Q: What does HSE06 give for PdNiGe [P4/nmm, No. 129] (remark: without LO-TO splitting)?
A: The highest-frequency Γ mode without LO–TO splitting is 297 cm^-1.

Task: estimate the PBEsol result for Mg4N2Se [Cmcm, No. 63].
Answer: mean atomic volume 14.0 Å3/atom

Q: What does HSEsol give for GaAlB3N5 [R3m, No. 160] ((0001)-plane biaxial strain: +1.5%)?
A: The computed minimum direct band gap is 5.102 eV, the ΔE vs. the undeformed cell is 7.113 meV atom⁻¹ and the average in-plane stress (σ_xx + σ_yy)/2 (tensile > 0) is 9.605 GPa.

Task: estimate the EAM (force field) result for Ta3W2 [R-3m, No. 166] (remark: without LO-TO splitting).
Answer: highest-frequency Γ mode without LO–TO splitting 179 cm^-1

Task: estimate the AM05+SOC result for Co2B [I4/mcm] (-0.8% biaxial strain in the (001) plane).
Answer: near-Fermi-level density of states (DOS, window half-width ≈ 0.2 eV) 1.028 states/eV per atom, largest on-site spin moment 0.978 Bohr magnetons and largest magnitude of the atomic orbital moment μ_L 0.035 Bohr magnetons
Experiment gives unstrained Co2B (tetragonal CuAl2-type, I4/mcm) an ordered moment of 0.8 μB (for Co).

Q: What does PBEsol give for Al5P2AsSb2 [R3m, No. 160]?
A: The second-order elastic constant C13 is 36.22 GPa, the second-order elastic constant C33 is 133.8 GPa, the second-order elastic constant C44 is 31.06 GPa, the ν_VRH is 0.272, the empirical-model Hv is 5.435 GPa and the polycrystalline longitudinal sound velocity is 5.705 km/s.

Task: estimate the PBEsol result for W3TiCN3 [P4mm].
Answer: formation energy per atom -0.50 eV per atom

Task: estimate the HSEsol result for Ta2GaC MAX phase [P63/mmc] (remark: without LO-TO splitting).
Answer: highest-frequency Γ mode without LO–TO splitting 706 cm^-1